Compound & Space group & Case & Theory & Remark & Result & experiment \\
\hline
Mg$_2$CdCuS$_4$ & R3m & - & DFT (LDA) & - & formation energy -0.90 eV per atom & - \\
LiNbO3-type ZnTiO$_3$ & - & - & hybrid DFT (HSE06) & doubtful: it includes the strain energy of another functional's geometry & formation energy -2.51 eV per atom & ZnTiO3 (R-3): formation enthalpy = -309.1 kcal/mol (298 K) \\
BiNbO$_4$ & C2/c & biaxially strained by +1% in the (001) plane & DFT (r2SCAN) & - & lowest optical phonon at the zone centre (negative if imaginary) 61.77 cm⁻¹ & - \\
ordered GaP$_{0.6}$Sb$_{0.4}$ & Imm2 & - & HISS & - & calculated smallest direct gap 1.272 eV & - \\
rock-salt CaO & Fm-3m & - & DFT (r2SCAN) & - & bulk modulus 117 GPa & bulk modulus = 111.2 GPa (powder) \\
MgY2Cu & Cmmm & - & AM05 & - & density of states within about 0.4 eV of the Fermi level 0.967 states/eV per atom & - \\
MgZn$_5$S$_4$Se$_2$ & P3m1 & +2% (0001) biaxial strain, out-of-plane dimension fixed & r²SCAN+D3(BJ)-ATM & - & calculated smallest direct gap 2.077 eV & - \\
Cd$_2$MgZn$_3$S$_2$Se$_4$ & P1 & - & hybrid DFT (HSE06) & - & density 4.688 g/cm³; mean distance to the nearest neighbour 2.432 Å; lattice constant a 7.082 Å; lattice constant b 7.089 Å; lattice constant c 7.117 Å; mean distance from Zn to its 4 nearest neighbours 2.449 Å & - \\